Crystal & Space group & Case & Theory & Remark & Result & experimental value \\
\hline
SrPdZnGe$_{2}$ & I$\bar{4}$m2, No. 119 & - & r2SCAN meta-GGA & - & lattice constant a 4.310 Å; lattice constant c 10.64 Å; density 6.800 g/cm³; mean distance to the nearest neighbour 2.708 Å; shortest distance between two atoms 2.558 Å & - \\
W$_{3}$MoCr$_{2}$ & P4/mmm, No. 123 & - & GGA-PBEsol & - & elastic constant C33 523.5 GPa; elastic constant C44 115.3 GPa; Poisson's ratio (Hill average) 0.306; longitudinal speed of sound in a polycrystal 5.702 km/s; transverse speed of sound in a polycrystal 3.016 km/s; elastic Debye temperature 414.9 K & - \\
CsAlTe$_{2}$ & I4/mcm, No. 140 & (101) surface, 13.9 Å thin film & r2SCAN meta-GGA & - & ionization energy 4.8 eV & - \\
In$_{4}$Ga$_{3}$As$_{6}$Sb & Cm, No. 8 & Se$_\text{As}$ (site 2 of 6), substitution level 1/18 & DFT-LDA & doubtful: it includes the strain energy of another functional's geometry & substitution energy 0.0 eV & - \\
Sr2SnO4 & P42/ncm & Te substituting for Sn, 1 in 4 & HSE06 hybrid DFT & doubtful & calculated widest gap near the Fermi level 1.825 eV & undoped Sr2SnO4 (Cmce): optical gap 4.6 eV (roughly, at an unstated temperature, by optical absorption) \\
Fe$_{3}$Co$_{4}$Pt & I4/mmm, No. 139 & Co$_\text{Fe}$ (q = 0) (14-fold site), cell size N$_{atoms}$ = 32 & HSEsol & - & density of states within about 0.4 eV of the Fermi level 0.376 states/eV per atom; spin polarisation near the Fermi level -41.77 %; net spin moment of the cell 67.72 μB; largest spin moment on one atom 3.413 μB & - \\
Sn$_{2}$PtS$_{4}$Se$_{2}$ & Cm, No. 8 & - & DFT-LDA & - & mean electron effective mass 0.69 m_e & - \\
Ba$_{3}$SrAu$_{6}$ & Amm2, No. 38 & - & DFT-LDA & - & calculated band gap 0.0 eV & - \\